Relaxed structures from a DFT study of Ni on In's site in InAs (F-43m)

They can include metastable forms and reference structures, such as a clean host or a free molecule. Learned potentials proposed many of the starting structures, and made any amorphous part.

A periodic cell (As27In26Ni, charge -2, net moment 1 μB), relaxed in HSE06:
54
Lattice="9.1235 0 -9.1235 0 9.1235 -9.1235 9.1235 9.1235 0" pbc="T T T"
In 12.1 12.114 -18.183
In 15.262 15.251 -18.181
As 10.496 10.502 -16.875
As 16.867 16.842 -16.86
As 13.679 13.679 -16.743
In 12.1 9.194 -15.268
In 9.189 12.115 -15.269
In 18.187 15.25 -15.254
In 15.273 18.194 -15.267
In 15.185 12.17 -15.188
In 12.176 15.192 -15.193
As 10.644 7.599 -13.712
As 13.682 10.609 -13.688
As 7.605 10.652 -13.707
As 10.628 13.679 -13.688
As 16.736 13.681 -13.684
As 13.683 16.75 -13.686
In 12.165 6.106 -12.156
In 9.126 9.124 -12.186
In 6.09 12.164 -12.157
In 12.182 12.169 -12.184
In 15.193 15.197 -12.176
In 15.267 9.197 -12.104
In 18.185 12.124 -12.106
In 9.191 15.253 -12.107
In 12.1 18.196 -12.098
As 10.65 4.55 -10.65
As 7.6 7.603 -10.646
As 13.717 7.603 -10.64
As 10.648 10.642 -10.648
As 4.539 10.651 -10.642
As 7.606 13.7 -10.643
As 13.685 13.682 -10.631
As 16.866 10.519 -10.507
As 10.508 16.848 -10.5
In 15.267 12.122 -9.184
In 12.112 15.252 -9.181
In 9.124 6.068 -9.122
In 6.061 9.124 -9.12
In 12.188 9.125 -9.124
Ni 18.236 9.13 -9.127
In 9.126 12.175 -9.121
As 7.598 4.549 -7.595
As 4.534 7.601 -7.601
As 10.647 7.603 -7.6
As 7.598 10.642 -7.598
As 13.711 10.65 -7.603
As 10.646 13.697 -7.598
In 6.091 6.106 -6.082
In 9.123 9.125 -6.058
In 12.165 12.162 -6.083
As 4.564 4.569 -4.559
As 7.607 7.603 -4.53
As 10.643 10.652 -4.537

A periodic cell (As27In26Ni, charge -1), relaxed in HSE06:
54
Lattice="9.1235 0 -9.1235 0 9.1235 -9.1235 9.1235 9.1235 0" pbc="T T T"
In 12.106 12.13 -18.175
As 16.949 16.82 -16.871
As 10.491 10.5 -16.849
As 13.7 13.708 -16.739
In 6.178 9.117 -15.287
In 9.174 12.142 -15.257
In 12.104 9.194 -15.242
In 15.193 12.178 -15.195
In 12.187 15.218 -15.191
As 10.664 7.593 -13.689
As 13.683 10.636 -13.686
As 7.622 10.651 -13.703
As 10.64 13.695 -13.693
As 16.726 13.697 -13.679
As 13.683 16.784 -13.684
In 9.131 9.114 -12.178
In 6.067 12.134 -12.166
In 12.175 12.179 -12.175
In 15.182 15.22 -12.177
In 12.183 6.094 -12.144
In 15.262 9.195 -12.128
In 18.2 12.147 -12.113
In 9.127 15.22 -12.143
As 10.653 10.639 -10.652
As 7.597 13.657 -10.658
As 10.653 4.553 -10.64
As 7.599 7.603 -10.646
As 13.732 7.611 -10.644
As 4.528 10.64 -10.617
As 13.666 13.711 -10.63
As 16.878 10.502 -10.528
As 10.42 16.82 -10.5
In 15.264 12.133 -9.19
In 9.124 6.075 -9.123
In 6.067 9.114 -9.113
In 12.183 9.114 -9.131
In 9.126 12.155 -9.122
In 6.163 15.249 -9.099
In 12.084 15.252 -9.136
As 7.595 4.553 -7.605
As 4.519 7.611 -7.599
As 10.647 7.603 -7.602
As 7.596 10.639 -7.593
As 13.721 10.639 -7.628
As 10.653 13.655 -7.583
In 3.063 3.011 -6.074
In 6.07 6.094 -6.096
In 9.118 9.114 -6.067
In 9.123 15.222 -6.102
As 4.564 4.555 -4.559
As 7.585 7.596 -4.554
As 10.625 10.652 -4.543
In 12.071 9.119 -2.955
Ni 9.121 9.125 -0.004

A periodic cell (As27In26Ni, charge +1, net moment 2 μB), relaxed in HSE06:
54
Lattice="9.1235 0 -9.1235 0 9.1235 -9.1235 9.1235 9.1235 0" pbc="T T T"
In 15.22 15.25 -18.214
As 10.488 10.484 -16.885
As 16.763 16.821 -16.765
As 13.664 13.658 -16.739
In 12.111 9.181 -15.26
In 9.144 12.122 -15.263
In 9.092 6.13 -15.218
In 15.198 12.175 -15.199
As 10.647 7.604 -13.693
As 7.604 10.644 -13.675
As 13.682 10.625 -13.687
As 10.632 13.659 -13.705
As 16.738 13.659 -13.666
As 13.684 16.713 -13.684
In 6.087 6.083 -12.159
In 12.17 6.106 -12.167
In 9.128 9.127 -12.163
In 12.172 12.175 -12.171
In 9.108 3.004 -12.108
In 15.255 9.183 -12.114
In 9.161 15.251 -12.149
As 10.648 4.552 -10.647
As 7.603 7.596 -10.643
As 13.694 7.604 -10.645
As 4.574 10.645 -10.644
As 10.645 10.643 -10.643
As 7.618 13.716 -10.629
As 13.703 13.66 -10.631
As 10.606 16.823 -10.602
As 16.877 10.491 -10.49
In 6.137 3.004 -9.135
In 12.108 3 -9.107
In 3.028 6.13 -9.15
In 9.123 6.084 -9.123
In 6.084 9.127 -9.118
In 12.165 9.127 -9.126
In 9.125 12.18 -9.122
Ni 9.117 18.12 -9.127
As 7.6 4.552 -7.597
As 4.556 7.603 -7.598
As 10.643 7.596 -7.604
As 7.603 10.643 -7.601
As 13.675 10.646 -7.601
As 10.631 13.715 -7.613
In 6.08 0.038 -6.077
In 3.028 3.083 -6.092
In 6.083 6.106 -6.074
In 12.161 6.082 -6.087
In 9.12 9.126 -6.082
As 4.564 4.555 -4.56
As 10.644 10.644 -4.57
As 7.603 7.605 -4.548
In 3.046 0.038 -3.042
In 6.101 3.083 -3.025

A periodic cell (As27In26Ni, net moment 1 μB), relaxed in HSE06:
54
Lattice="9.1235 0 -9.1235 0 9.1235 -9.1235 9.1235 9.1235 0" pbc="T T T"
In 12.139 12.131 -18.188
In 15.257 15.266 -18.22
As 16.859 16.851 -16.856
As 10.582 10.51 -16.784
As 13.699 13.699 -16.734
In 9.103 6.146 -15.248
In 6.137 9.127 -15.249
In 12.165 9.158 -15.204
In 9.182 12.133 -15.228
In 15.207 12.186 -15.197
In 12.177 15.215 -15.193
As 10.659 7.594 -13.686
As 7.619 10.642 -13.686
As 13.691 10.649 -13.678
As 10.638 13.699 -13.67
As 16.743 13.697 -13.688
As 13.689 16.749 -13.68
In 6.08 6.091 -12.165
In 9.137 9.122 -12.163
In 15.216 9.154 -12.154
In 6.09 12.169 -12.156
In 12.173 12.187 -12.161
In 12.156 6.072 -12.149
In 2.996 9.127 -12.111
In 18.202 12.128 -12.126
In 9.154 15.266 -12.115
As 13.693 7.591 -10.652
As 10.643 4.518 -10.633
As 7.611 7.596 -10.635
As 16.801 10.498 -10.57
As 4.559 10.641 -10.627
As 10.65 10.646 -10.641
As 7.605 13.694 -10.643
As 13.683 13.697 -10.624
As 10.515 16.851 -10.51
In 15.246 12.126 -9.165
Ni 9.133 0.088 -9.115
In 2.996 6.145 -9.139
In 9.129 6.064 -9.117
In 6.082 9.122 -9.109
In 12.173 9.12 -9.128
In 9.127 12.18 -9.12
As 7.614 4.518 -7.602
As 4.56 7.594 -7.586
As 10.644 7.596 -7.602
As 7.605 10.647 -7.596
As 13.693 10.639 -7.608
As 10.648 13.692 -7.596
In 3.043 3.048 -6.079
In 6.098 6.073 -6.089
In 9.118 9.12 -6.073
As 4.566 4.554 -4.556
As 7.594 7.591 -4.553
As 10.637 10.64 -4.553

A periodic cell (As27In26Ni, charge +1), relaxed in DD-RSH-CAM with forces of up to 0.11 eV/Å left:
54
Lattice="9.1235 0 -9.1235 0 9.1235 -9.1235 9.1235 9.1235 0" pbc="T T T"
In 12.137 12.106 -18.211
As 10.592 10.495 -16.767
As 13.683 13.679 -16.758
As 16.822 16.859 -16.832
In 18.202 15.293 -15.251
In 12.183 9.141 -15.2
In 9.196 12.113 -15.222
In 15.201 12.194 -15.213
In 12.175 15.212 -15.205
As 10.65 7.592 -13.679
As 7.601 10.637 -13.679
As 13.685 10.648 -13.684
As 10.64 13.693 -13.669
As 16.732 13.692 -13.697
As 13.685 16.729 -13.683
In 6.072 6.088 -12.159
In 12.132 6.053 -12.156
In 9.127 9.135 -12.165
In 15.187 9.136 -12.173
In 6.105 12.198 -12.152
In 12.17 12.192 -12.152
In 3.016 9.126 -12.135
In 18.181 12.112 -12.144
In 9.171 15.292 -12.117
As 13.656 7.577 -10.662
As 10.623 4.486 -10.638
As 7.612 7.583 -10.639
As 16.776 10.493 -10.61
As 4.58 10.633 -10.65
As 10.642 10.643 -10.64
As 7.613 13.718 -10.635
As 13.689 13.677 -10.609
As 10.55 16.861 -10.536
In 15.238 12.101 -9.154
Ni 9.12 0.103 -9.126
In 9.125 6.055 -9.123
In 3.005 6.164 -9.145
In 15.24 6.163 -9.097
In 6.09 9.127 -9.116
In 12.156 9.125 -9.128
In 9.123 12.195 -9.122
As 7.627 4.485 -7.606
As 4.59 7.577 -7.581
As 10.635 7.579 -7.606
As 7.604 10.643 -7.603
As 13.666 10.629 -7.595
As 10.633 13.716 -7.61
In 6.109 -0.001 -6.108
In 3.021 3.073 -6.093
In 6.117 6.049 -6.092
In 9.12 9.132 -6.082
As 4.561 4.544 -4.56
As 7.597 7.588 -4.568
As 10.645 10.635 -4.569

A periodic cell (As27In26Ni, net moment 3 μB), relaxed in DD-RSH-CAM:
54
Lattice="9.1235 0 -9.1235 0 9.1235 -9.1235 9.1235 9.1235 0" pbc="T T T"
In 12.113 12.123 -18.23
In 15.213 15.239 -18.203
As 10.519 10.534 -16.853
As 13.662 13.656 -16.742
As 16.745 16.786 -16.744
In 12.116 9.181 -15.255
In 9.142 12.123 -15.257
In 15.196 12.173 -15.198
In 12.164 15.199 -15.207
In 18.205 15.24 -15.211
As 10.642 7.609 -13.696
As 13.683 10.623 -13.687
As 7.596 10.65 -13.677
As 10.63 13.657 -13.707
As 16.738 13.657 -13.664
As 13.684 16.719 -13.685
In 12.169 6.111 -12.165
In 9.122 9.129 -12.167
In 12.172 12.172 -12.173
In 9.169 15.239 -12.155
In 15.206 15.2 -12.163
In 15.253 9.185 -12.116
In 18.23 12.127 -12.114
As 10.652 4.561 -10.651
As 4.571 10.651 -10.65
As 7.602 7.595 -10.644
As 13.697 7.61 -10.64
As 10.644 10.643 -10.643
As 7.618 13.721 -10.629
As 13.706 13.656 -10.63
As 10.627 16.787 -10.622
As 16.847 10.541 -10.521
In 12.159 15.24 -9.162
In 9.123 6.078 -9.122
In 6.08 9.129 -9.124
In 12.169 9.13 -9.119
In 15.256 12.126 -9.137
In 9.125 12.181 -9.121
Ni 9.119 18.124 -9.126
As 7.595 4.56 -7.593
As 4.553 7.608 -7.603
As 10.644 7.596 -7.602
As 7.604 10.643 -7.602
As 13.677 10.652 -7.594
As 10.631 13.72 -7.614
In 6.082 0.012 -6.081
In 3.028 3.081 -6.093
In 6.083 6.111 -6.075
In 9.127 9.13 -6.077
As 4.564 4.566 -4.559
As 10.652 10.651 -4.567
As 7.607 7.611 -4.547
In 3.043 0.013 -3.039
In 6.101 3.08 -3.024

A periodic cell (As27In26Ni, charge -1, net moment 2 μB), relaxed in DD-RSH-CAM:
54
Lattice="9.1235 0 -9.1235 0 9.1235 -9.1235 9.1235 9.1235 0" pbc="T T T"
In 12.144 12.132 -18.204
In 15.242 15.249 -18.209
As 10.6 10.569 -16.77
As 16.809 16.821 -16.818
As 13.691 13.69 -16.74
In 12.156 9.149 -15.214
In 9.167 12.132 -15.225
In 15.201 12.178 -15.199
In 12.173 15.196 -15.196
In 18.205 15.253 -15.245
In 15.242 18.216 -15.242
As 10.647 7.596 -13.696
As 7.603 10.644 -13.696
As 13.687 10.639 -13.684
As 10.63 13.69 -13.677
As 16.742 13.689 -13.689
As 13.685 16.737 -13.685
In 12.153 6.077 -12.155
In 9.127 9.123 -12.173
In 6.09 12.165 -12.157
In 12.172 12.177 -12.168
In 15.198 15.196 -12.17
In 15.219 9.149 -12.149
In 18.204 12.125 -12.135
In 9.163 15.251 -12.128
In 12.129 18.215 -12.127
As 10.643 4.529 -10.644
As 7.605 7.594 -10.642
As 13.691 7.595 -10.65
As 4.552 10.644 -10.643
As 10.644 10.648 -10.646
As 16.78 10.553 -10.588
As 7.602 13.705 -10.646
As 13.681 13.688 -10.627
As 10.555 16.82 -10.558
In 15.234 12.124 -9.164
In 12.127 15.253 -9.161
Ni 9.133 0.061 -9.114
In 9.124 6.057 -9.121
In 6.075 9.122 -9.12
In 12.171 9.121 -9.126
In 9.122 12.181 -9.123
As 7.603 4.528 -7.602
As 4.553 7.597 -7.597
As 10.643 7.593 -7.603
As 7.601 10.647 -7.6
As 13.692 10.644 -7.603
As 10.642 13.706 -7.603
In 6.093 6.077 -6.091
In 9.121 9.121 -6.073
In 12.156 12.167 -6.088
As 4.561 4.56 -4.561
As 7.597 7.597 -4.552
As 10.643 10.643 -4.552

A periodic cell (As27In26Ni, charge -3), relaxed in DD-RSH-CAM:
54
Lattice="9.1235 0 -9.1235 0 9.1235 -9.1235 9.1235 9.1235 0" pbc="T T T"
In 12.073 12.074 -18.165
In 15.278 15.293 -18.125
As 10.401 10.421 -16.978
As 16.886 16.942 -16.869
As 13.671 13.663 -16.756
In 12.065 9.237 -15.308
In 9.214 12.073 -15.301
In 18.145 15.288 -15.264
In 15.175 12.178 -15.168
In 12.173 15.164 -15.194
In 15.258 18.186 -15.241
As 10.641 7.618 -13.722
As 13.686 10.585 -13.684
As 7.598 10.67 -13.702
As 10.611 13.665 -13.695
As 16.763 13.661 -13.665
As 13.691 16.709 -13.68
In 9.125 9.137 -12.186
In 12.199 12.178 -12.197
In 15.208 15.166 -12.165
In 12.166 6.143 -12.144
In 18.178 12.082 -12.057
In 6.114 12.207 -12.138
In 9.247 15.297 -12.083
In 12.134 18.185 -12.109
In 15.314 9.249 -12.05
As 4.553 10.671 -10.651
As 10.665 4.55 -10.649
As 7.606 7.6 -10.643
As 13.735 7.626 -10.623
As 10.653 10.658 -10.644
As 13.708 13.66 -10.61
As 7.622 13.757 -10.625
As 10.513 16.941 -10.475
As 16.975 10.44 -10.386
In 15.308 12.083 -9.184
In 12.115 15.283 -9.22
In 9.13 6.056 -9.116
In 6.066 9.137 -9.12
In 12.195 9.142 -9.107
In 9.133 12.205 -9.113
Ni 9.126 18.161 -9.122
As 7.599 4.55 -7.578
As 4.531 7.618 -7.603
As 10.651 7.602 -7.592
As 7.605 10.658 -7.589
As 13.711 10.671 -7.577
As 10.646 13.75 -7.599
In 3.036 3.083 -6.08
In 6.106 6.143 -6.075
In 9.138 9.142 -6.044
As 4.573 4.603 -4.549
As 7.624 7.627 -4.503
As 10.667 10.67 -4.526

A periodic cell (As27In26Ni, charge -3, net moment 2 μB), relaxed in DD-RSH-CAM:
54
Lattice="9.1235 0 -9.1235 0 9.1235 -9.1235 9.1235 9.1235 0" pbc="T T T"
In 12.12 12.12 -18.179
In 15.256 15.256 -18.174
As 10.523 10.527 -16.848
As 16.84 16.837 -16.825
As 13.687 13.686 -16.734
In 12.114 9.194 -15.256
In 9.193 12.12 -15.25
In 15.188 12.168 -15.188
In 12.174 15.197 -15.195
In 18.191 15.26 -15.242
In 15.265 18.204 -15.249
As 10.65 7.601 -13.701
As 13.691 10.616 -13.679
As 7.607 10.65 -13.694
As 10.636 13.687 -13.681
As 16.741 13.687 -13.679
As 13.687 16.754 -13.682
In 9.136 9.13 -12.17
In 12.182 12.169 -12.182
In 15.202 15.206 -12.168
In 12.176 6.113 -12.145
In 15.269 9.2 -12.101
In 18.199 12.137 -12.106
In 6.104 12.176 -12.144
In 9.199 15.258 -12.109
In 12.123 18.205 -12.103
As 10.66 4.552 -10.64
As 7.607 7.6 -10.639
As 13.727 7.613 -10.629
As 4.556 10.651 -10.639
As 10.657 10.655 -10.638
As 7.615 13.721 -10.632
As 13.691 13.687 -10.628
As 16.852 10.554 -10.519
As 10.547 16.842 -10.525
In 15.265 12.136 -9.17
In 12.13 15.261 -9.178
Ni 9.118 0.026 -9.122
In 9.136 6.075 -9.11
In 6.078 9.131 -9.108
In 12.185 9.13 -9.121
In 9.127 12.184 -9.12
As 7.606 4.552 -7.585
As 4.548 7.601 -7.593
As 10.658 7.612 -7.588
As 7.61 10.656 -7.588
As 13.709 10.658 -7.593
As 10.65 13.714 -7.597
In 3.045 3.057 -6.078
In 6.103 6.112 -6.067
In 9.126 9.13 -6.058
As 4.573 4.57 -4.549
As 7.62 7.613 -4.517
As 10.655 10.659 -4.535

A periodic cell (As27In26Ni, charge -2, net moment 1 μB), relaxed in DD-RSH-CAM:
54
Lattice="9.1235 0 -9.1235 0 9.1235 -9.1235 9.1235 9.1235 0" pbc="T T T"
In 12.102 12.113 -18.185
In 15.255 15.249 -18.177
As 10.505 10.511 -16.867
As 16.842 16.83 -16.835
As 13.677 13.674 -16.744
In 12.101 9.192 -15.267
In 9.189 12.114 -15.268
In 15.261 18.194 -15.256
In 15.184 12.168 -15.188
In 12.174 15.19 -15.196
In 18.183 15.248 -15.248
As 10.644 7.6 -13.711
As 13.681 10.605 -13.689
As 7.602 10.654 -13.706
As 10.627 13.675 -13.691
As 16.736 13.678 -13.683
As 13.683 16.744 -13.686
In 12.164 6.106 -12.156
In 9.126 9.126 -12.186
In 6.095 12.171 -12.154
In 12.182 12.168 -12.185
In 15.195 15.195 -12.174
In 15.265 9.196 -12.105
In 18.186 12.124 -12.107
In 9.196 15.251 -12.113
In 12.112 18.195 -12.108
As 10.65 4.55 -10.65
As 7.6 7.603 -10.646
As 13.716 7.604 -10.64
As 10.649 10.643 -10.648
As 4.542 10.654 -10.646
As 7.61 13.708 -10.639
As 13.687 13.678 -10.631
As 16.854 10.532 -10.517
As 10.535 16.835 -10.524
In 15.264 12.123 -9.182
In 12.12 15.249 -9.184
In 9.124 6.067 -9.122
In 6.06 9.126 -9.12
In 12.188 9.127 -9.123
Ni 18.234 9.13 -9.129
In 9.126 12.176 -9.121
As 7.598 4.549 -7.595
As 4.536 7.601 -7.6
As 10.646 7.604 -7.601
As 7.598 10.643 -7.597
As 13.708 10.653 -7.599
As 10.642 13.705 -7.602
In 6.092 6.106 -6.081
In 9.124 9.126 -6.058
In 12.161 12.169 -6.085
As 4.564 4.569 -4.559
As 7.608 7.604 -4.529
As 10.646 10.654 -4.538

A periodic cell (As27In26Ni, charge -1), relaxed in DD-RSH-CAM:
54
Lattice="9.1235 0 -9.1235 0 9.1235 -9.1235 9.1235 9.1235 0" pbc="T T T"
In 12.133 12.123 -18.197
In 15.264 15.255 -18.208
As 10.565 10.545 -16.783
As 16.853 16.828 -16.815
As 13.695 13.694 -16.744
In 12.142 9.156 -15.216
In 9.153 12.135 -15.235
In 15.203 12.18 -15.2
In 12.18 15.206 -15.2
In 18.219 15.241 -15.226
In 15.254 18.226 -15.249
As 10.652 7.595 -13.681
As 7.603 10.645 -13.687
As 13.687 10.643 -13.683
As 10.636 13.687 -13.694
As 16.736 13.686 -13.674
As 13.686 16.754 -13.685
In 9.126 9.122 -12.169
In 6.084 12.165 -12.156
In 12.171 12.18 -12.166
In 15.191 15.205 -12.168
In 12.167 6.078 -12.147
In 15.23 9.154 -12.149
In 18.217 12.128 -12.127
In 9.147 15.234 -12.147
In 12.118 18.226 -12.122
As 10.647 4.541 -10.634
As 7.598 7.599 -10.643
As 13.703 7.598 -10.642
As 16.811 10.531 -10.578
As 4.551 10.643 -10.641
As 10.648 10.644 -10.645
As 7.605 13.694 -10.644
As 13.678 13.693 -10.622
As 10.514 16.821 -10.567
In 15.243 12.117 -9.168
In 12.105 15.257 -9.159
Ni 9.135 0.022 -9.122
In 9.124 6.074 -9.122
In 6.071 9.121 -9.119
In 12.177 9.121 -9.125
In 9.124 12.171 -9.122
As 7.599 4.542 -7.612
As 4.541 7.6 -7.605
As 10.648 7.599 -7.603
As 7.598 10.644 -7.601
As 13.693 10.644 -7.603
As 10.639 13.696 -7.601
In 3.04 3.045 -6.086
In 6.079 6.079 -6.099
In 9.122 9.122 -6.075
As 4.562 4.561 -4.56
As 7.593 7.595 -4.567
As 10.643 10.646 -4.559

A periodic cell (As27In26Ni, charge +1, net moment 2 μB), relaxed in DD-RSH-CAM:
54
Lattice="9.1235 0 -9.1235 0 9.1235 -9.1235 9.1235 9.1235 0" pbc="T T T"
In 12.114 12.13 -18.228
In 15.216 15.243 -18.205
As 10.518 10.525 -16.854
As 13.662 13.655 -16.74
As 16.746 16.783 -16.743
In 12.116 9.186 -15.253
In 9.146 12.129 -15.256
In 15.196 12.178 -15.198
In 18.207 15.244 -15.211
As 10.644 7.602 -13.695
As 7.6 10.645 -13.675
As 13.683 10.62 -13.686
As 10.632 13.655 -13.707
As 16.736 13.655 -13.664
As 13.684 16.721 -13.685
In 6.082 6.087 -12.163
In 12.171 6.112 -12.166
In 9.125 9.132 -12.165
In 12.173 12.178 -12.172
In 9.167 15.243 -12.154
In 15.252 9.189 -12.117
In 18.227 12.133 -12.116
As 10.651 4.553 -10.651
As 7.603 7.593 -10.643
As 13.697 7.603 -10.642
As 4.572 10.645 -10.647
As 10.646 10.64 -10.643
As 7.619 13.714 -10.628
As 13.706 13.656 -10.631
As 10.626 16.784 -10.622
As 16.847 10.533 -10.521
In 12.157 15.244 -9.16
In 6.131 3.01 -9.141
In 9.123 6.081 -9.123
In 6.08 9.132 -9.121
In 12.169 9.132 -9.122
In 9.125 12.182 -9.121
Ni 9.118 18.129 -9.126
As 7.596 4.553 -7.594
As 4.552 7.601 -7.601
As 10.643 7.592 -7.604
As 7.602 10.64 -7.601
As 13.676 10.646 -7.597
As 10.631 13.713 -7.614
In 6.084 0.024 -6.081
In 3.027 3.082 -6.095
In 6.082 6.112 -6.075
In 12.164 6.085 -6.084
In 9.124 9.131 -6.079
As 4.563 4.555 -4.56
As 10.647 10.645 -4.57
As 7.605 7.603 -4.548
In 3.041 0.025 -3.039
In 6.101 3.082 -3.023

A periodic cell (As27In26Ni, net moment 1 μB), relaxed in DD-RSH-CAM:
54
Lattice="9.1235 0 -9.1235 0 9.1235 -9.1235 9.1235 9.1235 0" pbc="T T T"
In 12.147 12.143 -18.194
In 15.247 15.256 -18.213
As 10.603 10.559 -16.766
As 16.818 16.817 -16.815
As 13.698 13.694 -16.733
In 6.126 9.114 -15.239
In 12.162 9.156 -15.207
In 9.177 12.144 -15.222
In 15.206 12.183 -15.196
In 12.175 15.212 -15.195
In 18.219 15.259 -15.24
As 10.656 7.594 -13.69
As 7.616 10.643 -13.69
As 13.69 10.641 -13.679
As 10.638 13.694 -13.671
As 16.741 13.692 -13.687
As 13.689 16.741 -13.68
In 6.081 6.088 -12.164
In 12.159 6.079 -12.151
In 9.136 9.125 -12.166
In 6.093 12.168 -12.154
In 12.174 12.183 -12.162
In 3.007 9.114 -12.121
In 15.22 9.155 -12.15
In 18.203 12.138 -12.132
In 9.16 15.257 -12.123
As 10.647 4.525 -10.638
As 7.612 7.597 -10.634
As 13.696 7.593 -10.65
As 16.783 10.547 -10.586
As 4.557 10.643 -10.631
As 10.65 10.646 -10.641
As 7.606 13.697 -10.642
As 13.683 13.692 -10.626
As 10.557 16.817 -10.55
In 15.238 12.137 -9.164
Ni 9.135 0.072 -9.112
In 9.129 6.064 -9.117
In 6.079 9.125 -9.11
In 12.176 9.124 -9.126
In 9.127 12.181 -9.119
In 12.129 15.258 -9.148
As 7.609 4.525 -7.598
As 4.557 7.593 -7.588
As 10.644 7.597 -7.602
As 7.605 10.646 -7.596
As 13.696 10.642 -7.605
As 10.647 13.696 -7.597
In 3.04 3.047 -6.081
In 6.096 6.079 -6.086
In 9.12 9.124 -6.07
As 4.566 4.554 -4.556
As 7.597 7.593 -4.549
As 10.639 10.642 -4.549

A periodic cell (As27In26Ni, atomic moments summing to 2.2 μB), relaxed in r2SCAN+rVV10 with forces of up to 0.21 eV/Å left:
54
Lattice="9.1235 0 -9.1235 0 9.1235 -9.1235 9.1235 9.1235 0" pbc="T T T"
In 12.107 12.113 -18.235
In 15.225 15.249 -18.22
As 10.476 10.483 -16.898
As 16.8 16.839 -16.8
As 13.67 13.661 -16.744
In 12.109 9.168 -15.261
In 9.139 12.112 -15.265
In 9.098 6.127 -15.222
In 15.196 12.169 -15.196
In 12.161 15.191 -15.209
As 10.644 7.613 -13.692
As 13.684 10.619 -13.686
As 7.604 10.652 -13.679
As 10.625 13.661 -13.699
As 16.742 13.662 -13.672
As 13.684 16.712 -13.685
In 12.167 6.103 -12.164
In 9.125 9.127 -12.162
In 12.173 12.169 -12.174
In 15.21 15.193 -12.159
In 9.114 2.995 -12.107
In 15.259 9.168 -12.11
In 9.155 15.25 -12.143
As 10.646 4.559 -10.645
As 7.603 7.599 -10.644
As 13.691 7.614 -10.642
As 4.57 10.652 -10.643
As 10.644 10.652 -10.646
As 7.616 13.716 -10.633
As 13.697 13.662 -10.627
As 10.572 16.84 -10.565
As 16.886 10.495 -10.48
In 6.138 2.996 -9.128
In 3.026 6.127 -9.143
In 9.124 6.08 -9.122
In 6.086 9.128 -9.121
In 12.162 9.128 -9.123
In 9.124 12.176 -9.122
Ni 9.115 18.14 -9.129
As 7.603 4.559 -7.598
As 4.558 7.613 -7.601
As 10.644 7.599 -7.602
As 7.602 10.651 -7.601
As 13.677 10.651 -7.602
As 10.633 13.714 -7.612
In 6.092 0.019 -6.089
In 3.033 3.078 -6.088
In 6.085 6.103 -6.076
In 9.124 9.128 -6.082
As 4.563 4.573 -4.56
As 7.606 7.614 -4.551
As 10.645 10.651 -4.566
In 3.034 0.019 -3.028
In 6.096 3.077 -3.029

A periodic cell (As27In26Ni, charge -1, net moment 2 μB), relaxed in HSE06:
54
Lattice="9.1235 0 -9.1235 0 9.1235 -9.1235 9.1235 9.1235 0" pbc="T T T"
Ni 9.145 9.162 -18.226
In 12.133 12.124 -18.205
In 15.241 15.247 -18.216
As 16.836 16.839 -16.861
As 10.579 10.537 -16.788
As 13.689 13.687 -16.74
In 18.206 15.255 -15.251
In 15.249 18.222 -15.253
In 12.15 9.153 -15.22
In 9.165 12.125 -15.236
In 15.199 12.174 -15.195
In 12.17 15.195 -15.199
As 10.639 7.6 -13.696
As 7.603 10.642 -13.698
As 13.689 10.632 -13.679
As 10.629 13.687 -13.679
As 16.743 13.682 -13.683
As 13.685 16.735 -13.684
In 12.15 6.083 -12.158
In 9.124 9.126 -12.17
In 12.174 12.174 -12.169
In 15.2 15.193 -12.166
In 15.228 9.149 -12.14
In 18.208 12.108 -12.119
In 9.154 15.248 -12.128
In 12.117 18.223 -12.119
As 7.596 13.694 -10.651
As 10.64 4.532 -10.641
As 7.603 7.596 -10.644
As 13.686 7.596 -10.647
As 16.814 10.498 -10.555
As 4.549 10.642 -10.643
As 10.642 10.648 -10.644
As 13.686 13.682 -10.623
As 10.511 16.837 -10.532
In 15.25 12.107 -9.159
In 12.118 15.256 -9.159
In 9.124 6.066 -9.123
In 6.078 9.126 -9.123
In 12.17 9.124 -9.123
In 9.123 12.183 -9.123
As 7.606 4.533 -7.606
As 4.552 7.601 -7.606
As 10.643 7.596 -7.602
As 7.602 10.648 -7.603
As 13.689 10.644 -7.601
As 10.645 13.699 -7.599
In 3.04 3.05 -6.082
In 6.09 6.084 -6.095
In 9.123 9.125 -6.075
As 4.563 4.57 -4.561
As 7.6 7.597 -4.558
As 10.644 10.645 -4.555
In 6.083 3.041 -3.041

A periodic cell (As27In26Ni, charge -1, atomic moments summing to 1.6 μB), relaxed in r2SCAN+rVV10 with forces of up to 0.17 eV/Å left:
54
Lattice="9.1235 0 -9.1235 0 9.1235 -9.1235 9.1235 9.1235 0" pbc="T T T"
In 12.122 12.106 -18.203
In 15.249 15.262 -18.21
As 16.868 16.874 -16.886
As 10.538 10.483 -16.829
As 13.684 13.684 -16.745
In 18.207 15.269 -15.255
In 15.256 18.225 -15.256
In 12.141 9.163 -15.229
In 9.169 12.107 -15.245
In 15.198 12.179 -15.196
In 12.169 15.192 -15.199
As 10.643 7.6 -13.693
As 7.602 10.641 -13.694
As 13.686 10.634 -13.683
As 10.625 13.685 -13.684
As 16.747 13.682 -13.682
As 13.685 16.732 -13.684
In 12.153 6.081 -12.156
In 9.125 9.124 -12.168
In 6.086 12.17 -12.16
In 12.174 12.179 -12.171
In 15.201 15.191 -12.166
In 15.231 9.161 -12.138
In 18.21 12.099 -12.115
In 9.162 15.263 -12.119
In 12.114 18.226 -12.113
As 10.64 4.527 -10.64
As 7.603 7.592 -10.644
As 13.688 7.598 -10.647
As 4.553 10.64 -10.643
As 10.642 10.65 -10.645
As 7.598 13.703 -10.649
As 13.687 13.682 -10.619
As 16.839 10.464 -10.53
As 10.486 16.873 -10.499
In 15.256 12.098 -9.156
In 12.113 15.269 -9.156
Ni 9.133 0.04 -9.112
In 9.124 6.063 -9.123
In 6.081 9.124 -9.122
In 12.167 9.123 -9.125
In 9.122 12.187 -9.123
As 7.608 4.527 -7.605
As 4.555 7.602 -7.602
As 10.642 7.592 -7.603
As 13.688 10.64 -7.601
As 7.601 10.65 -7.603
As 10.644 13.703 -7.598
In 3.039 3.051 -6.083
In 6.093 6.082 -6.092
In 9.121 9.123 -6.078
As 4.562 4.566 -4.561
As 7.6 7.599 -4.556
As 10.644 10.641 -4.557
